Calculated properties

compound, symmetry, case, measured, functional, remark, result
orthorhombic CaCoGa₄, Pmma, "neutral V_Ca, supercell size: 24 atoms, reference: pure elements", -, PET-OMat-S (machine-learned potential), -, defect formation energy 2.37 eV
rhombohedral SnSTe, R3m, -, -, v2-sregTM, -, electronic density of states near the Fermi level (within about 0.4 eV) 0.253 states/eV per atom
CaFeO2Cl, C2/m, "Sc substituting for Ca, 1 in 6", -, r2SCAN meta-GGA, not the ground state, total magnetic moment per cell 29 μB; maximum local spin moment 3.904 μB
monoclinic Cs₂ZnPo₂, C2/c, "Al_Zn, 1 out of 6", -, GGA-PBEsol, "doubtful: the moment doesn't fit the electron count, so bands are partly filled on this k-mesh", total magnetic moment per cell 0.778 μB; maximum local spin moment 0.156 μB
Au4In2Sb, R-3m, "(11-20) surface, 3.6 Å film", -, GGA-PBEsol, -, specific surface energy 0.62 J/m2
trigonal Ti₅NbCN₅, P3m1, "neutral N_C, supercell size: 48 atoms, reference: pure elements", -, MACE-MPA-0 (machine-learned potential), -, defect formation energy -1.72 eV
Pt2Ag, P21/m, -, -, HISS+SOC, -, computed E_gap 0.00 eV
triclinic Zn₃P₂O₈, P1̄, -, -, HSE06 hybrid DFT, -, absorption edge at α = 10 μm⁻¹ 7.303 eV; optical reflectivity at a wavelength of 589 nm 6.394 %; n(589 nm) 1.677; imaginary part of the refractive index at 589 nm 0.000; n(193 nm) 1.904; imaginary part of the refractive index at 193 nm 0.027
orthorhombic Rb₂As₃, Fmmm, "neutral Cuᵢ, in the rubidium-rich limit, using a cell of 30 atoms", -, DFT-LDA, doubtful: it includes the strain energy of another functional's geometry, defect formation energy 1.14 eV
monoclinic In₆P₅As, Pm, "Si_P (site 2 of 5), 1 out of 10", -, GGA-PBEsol, doubtful, total magnetic moment per cell 0.165 μB; maximum local spin moment 0.028 μB
HfZrMoZn, P4mm, -, -, r2SCAN meta-GGA, -, electronic density of states near the Fermi level (within about 0.2 eV) 0.858 states/eV per atom; mean Fermi speed 3.830 10⁵ m/s
Ca2Bi2Se5, P-3m1, "Mg substituting for Ca, 1 in 8", -, PET-MAD-S 1.6+D3(BJ) (machine-learned potential), -, energy of substitution 1.83 eV
tetragonal MgPd₇Te₂, I4/mmm, "neutral V_Te, supercell size: 30 atoms", -, r2SCAN meta-GGA, -, electronic density of states near the Fermi level (within about 0.4 eV) 0.472 states/eV per atom
chalcopyrite AgGaS₂, I4̄2d, "Te_Ag, 25% Te substitution", -, RS-DDH, -, computed gap between the highest occupied and lowest unoccupied levels 0.790 eV; total magnetic moment per cell 1 μB; maximum local spin moment 0.381 μB
monoclinic YCuS₂, P2₁/c, "neutral Hᵢ, supercell size: 32 atoms", -, r2SCAN meta-GGA, -, maximum host-atom displacement Δr_max 0.383 Å
WInO4, P21/c, "(010) surface, 7.2 Å film", -, r2SCAN+rVV10, -, work function φ 5.30 eV
tetragonal NbRhPtPd, I4̄m2, "neutral Nb_Pd, supercell size: 32 atoms", -, mTASK, -, electronic density of states near the Fermi level (within about 0.4 eV) 0.518 states/eV per atom
monoclinic LiYbW₂O₈, P2/c, "Br_O (site 1 of 4), 1 out of 32", -, EV93, -, electronic density of states near the Fermi level (within about 0.4 eV) 0.347 states/eV per atom
trigonal Ba₃ZrFe₂O₉, P3̄m1, "S_O (next to 2 Fe), 11.1% S substitution", -, GGA-PBEsol, "doubtful: the moment doesn't fit the electron count, so bands are partly filled on this k-mesh", total magnetic moment per cell 7.506 μB; maximum local spin moment 2.911 μB
tetragonal PdAl₅, I4/mcm, -, -, GGA-PBEsol, -, electronic density of states near the Fermi level (within about 0.4 eV) 0.276 states/eV per atom
monoclinic Ba₂OHI, C2/m, -, -, r2SCAN meta-GGA, -, cell volume per atom 28.8 Å3/atom
monoclinic Ga₅AlN₅As, Cm, "P_N (site 3 of 5), 1 out of 15", -, r2SCAN meta-GGA, -, lattice constant a 12.38 Å; b-axis length 3.344 Å; c-axis length 7.992 Å; average of the 4 shortest interatomic distances from the doping site 2.243 Å; change in average atomic volume 3.555 %
CrCuAl2, P4/mmm, "neutral Cr vacancy, 32-atom cell, from the pure elements", -, MACE-MPA-0 (machine-learned potential), -, defect formation energy 0.24 eV
trigonal Mg₃Y₃Au₂Cu, P31m, "neutral Cu_Mg, supercell size: 27 atoms, reference: pure elements", -, SOGGA11, doubtful: it includes the strain energy of another functional's geometry, defect formation energy 0.13 eV
rhombohedral Fe₆IrGa, R3̄m, "Cd_Ga, 1 out of 4", -, PBEsol+DMFT, -, largest persistent d-electron local moment in the paramagnet 2.126 μB; max. d-shell μ_inst 2.509 μB
(112̄0) rhombohedral YZrHCl surface, R3m, 7.0 Å thick, -, GGA-PBEsol, -, ionization potential (IP) 2.93 eV
(101̄0) hexagonal Al₂C surface, P6₃/mmc, 13.5 Å thick, -, rVV10, doubtful, work function φ 3.47 eV
(112̄0) rhombohedral V₂RhC surface, R3m, 7.1 Å thick, -, GGA-PBEsol, -, electronic density of states near the Fermi level (within about 0.2 eV) 0.968 states/eV per atom
(112̄0) rhombohedral PtAg₃ surface, R3̄m, 7.0 Å thick, -, MACE-MPA-0 (machine-learned potential), -, specific surface energy 1.09 J/m2
rhombohedral Ni, R3̄m, -, Ni (Fm-3m): volume 10.94 Å³/atom (diffraction), GGA-PBEsol, -, cell volume per atom 10.4 Å3/atom
orthorhombic HMnNiO₃, Cmc2₁, "neutral Liᵢ, supercell size: 24 atoms, reference: pure elements", -, GAM, doubtful: it includes the strain energy of another functional's geometry, defect formation energy -0.21 eV
orthorhombic MnFe₂Ni₃, Amm2, -, -, GGA-PBEsol, -, longitudinal wave speed c_L in a polycrystal 5.147 km s⁻¹; transverse sound velocity v_t of the polycrystalline aggregate 2.912 km s⁻¹; θ_D from elastic constants 435.5 K